DFT results

formula, space group, functional, result, experimental value
rucklidgeite (PbBi2Te4), R-3m, HSE06, "theoretical direct gap Eg,dir 0.987 eV", -
zinc aluminum selenide (ZnAl₂Se₄), "P4̄2m, No. 111", PBEsol, mean atomic volume 23.3 Å³/atom, ZnAl2Se4 (I-4): volume = 23.58 Å³/atom (diffraction)